First-principles data

1. ordered ZnTe0.75S0.25 in P-43m: PET-MAD-S 1.6 (machine-learned potential) κ_l,avg (300 K) 12.86 W/m-K, directionally averaged lattice thermal conductivity at 300 K without isotope scattering 13.45 W/m-K
2. half-Heusler ScPdSb, at a pressure of 1.5 GPa: PET-OMAD-S (machine-learned potential) κ_l,avg (300 K) 13.64 W/m-K, directionally averaged lattice thermal conductivity at 300 K without isotope scattering 13.91 W/m-K
3. half-Heusler YNiSb, at a pressure of 1.5 GPa: PET-OMat-S (machine-learned potential) κ_l,avg (300 K) 8.876 W/m-K, directionally averaged lattice thermal conductivity at 300 K without isotope scattering 9.134 W/m-K [experiment: YNiSb (F-43m) at ambient pressure: thermal conductivity 2.3 W/(m K) (300 K, lattice part)]
4. CaCdC2O6 in R-3: PET-OMAD-S (machine-learned potential) κ_l,avg (300 K) 3.204 W/m-K, lattice contribution to the thermal conductivity normal to the c axis at 300 K 3.372 W/m-K, c-axis phonon thermal conductivity κ_ph at T = 300 K 2.869 W/m-K, directionally averaged lattice thermal conductivity at 300 K without isotope scattering 3.228 W/m-K
5. ordered Sc0.5Ga0.5N in R-3m, at a pressure of 4 GPa: PET-OMat-S (machine-learned potential) κ_l,avg (300 K) 10.32 W/m-K, lattice contribution to the thermal conductivity normal to the c axis at 300 K 10.87 W/m-K, c-axis phonon thermal conductivity κ_ph at T = 300 K 9.222 W/m-K, directionally averaged lattice thermal conductivity at 300 K without isotope scattering 10.37 W/m-K
6. zinc-blende GaP in F-43m, at 1 GPa: PET-MAD-S 1.6 (machine-learned potential) κ_l,avg (300 K) 105.2 W/m-K, directionally averaged lattice thermal conductivity at 300 K without isotope scattering 116.4 W/m-K [experiment: GaP (zincblende, F-43m) at ambient pressure: thermal conductivity 110 W/(m K) (298 K)]
7. α-Zr2N2S, at a pressure of 8 GPa: PET-OMAD-S (machine-learned potential) κ_l,avg (300 K) 27.59 W/m-K, lattice contribution to the thermal conductivity normal to the c axis at 300 K 32.97 W/m-K, c-axis phonon thermal conductivity κ_ph at T = 300 K 16.83 W/m-K, directionally averaged lattice thermal conductivity at 300 K without isotope scattering 29.70 W/m-K
8. delafossite CuAlO2 in R-3m, at 4 GPa: PET-OMat-S+D3(BJ) (machine-learned potential) κ_l,avg (300 K) 61.71 W/m-K, lattice contribution to the thermal conductivity normal to the c axis at 300 K 57.98 W/m-K, c-axis phonon thermal conductivity κ_ph at T = 300 K 69.17 W/m-K, directionally averaged lattice thermal conductivity at 300 K without isotope scattering 62.53 W/m-K [experiment: CuAlO2 (delafossite, R-3m) at ambient pressure: thermal conductivity 3.5 W/(m K) (298 K, bulk material)]
9. LiMgN in F-43m: PET-OMat-S (machine-learned potential) κ_l,avg (300 K) 19.80 W/m-K, directionally averaged lattice thermal conductivity at 300 K without isotope scattering 20.59 W/m-K
10. α-AlF3 in R-3c, +1.5% biaxial strain in the (0001) plane: PET-OMat-S (machine-learned potential) κ_l,avg (300 K) 14.26 W/m-K, lattice contribution to the thermal conductivity normal to the c axis at 300 K 13.68 W/m-K, c-axis phonon thermal conductivity κ_ph at T = 300 K 15.42 W/m-K, directionally averaged lattice thermal conductivity at 300 K without isotope scattering 14.26 W/m-K [experiment: AlF3 (phase not stated): thermal conductivity 0.31 W/(m K) (cross-plane, 0.194-0.544 um film on sapphire)]
11. ZnTe: PET-OMat-S (machine-learned potential) κ_l,avg (300 K) 14.30 W/m-K, directionally averaged lattice thermal conductivity at 300 K without isotope scattering 14.74 W/m-K [experiment: thermal conductivity 18 W/(m K) (300 K)]
12. NaInO2 in R-3m: PET-OMat-S (machine-learned potential) κ_l,avg (300 K) 8.017 W/m-K, lattice contribution to the thermal conductivity normal to the c axis at 300 K 10.25 W/m-K, c-axis phonon thermal conductivity κ_ph at T = 300 K 3.557 W/m-K, directionally averaged lattice thermal conductivity at 300 K without isotope scattering 8.024 W/m-K
13. otavite (CdCO3) in R-3c: PET-OMAD-S (machine-learned potential) κ_l,avg (300 K) 3.785 W/m-K, lattice contribution to the thermal conductivity normal to the c axis at 300 K 3.759 W/m-K, c-axis phonon thermal conductivity κ_ph at T = 300 K 3.836 W/m-K, directionally averaged lattice thermal conductivity at 300 K without isotope scattering 3.823 W/m-K
14. Hf2N2S in P-3m1, at a pressure of 9 GPa: GGA-PBEsol (remark: doubtful) κ_l,avg (300 K) 19.69 W/m-K, lattice contribution to the thermal conductivity normal to the c axis at 300 K 22.39 W/m-K, directionally averaged lattice thermal conductivity at 300 K without isotope scattering 20.01 W/m-K
15. AlN: GGA-PBEsol κ_l,avg (300 K) 309.8 W/m-K, lattice contribution to the thermal conductivity normal to the c axis at 300 K 319.3 W/m-K, c-axis phonon thermal conductivity κ_ph at T = 300 K 290.8 W/m-K, directionally averaged lattice thermal conductivity at 300 K without isotope scattering 310.2 W/m-K [experiment: thermal conductivity 170 W/(m K) (packaging material), thermal conductivity 2.5 W/(cm K), or 250 W/(m K) (wurtzite, single crystal, 300 K), thermal conductivity 180 W/(m K) (ceramic, sintered)]
16. marcasite FeS2 in Pnnm: PET-OMat-S (machine-learned potential) κ_l,avg (300 K) 60.58 W/m-K, directionally averaged lattice thermal conductivity at 300 K without isotope scattering 65.66 W/m-K [experiment: FeS2 (Pa-3): thermal conductivity 40 W/(m K) (polycrystal, 300 K)]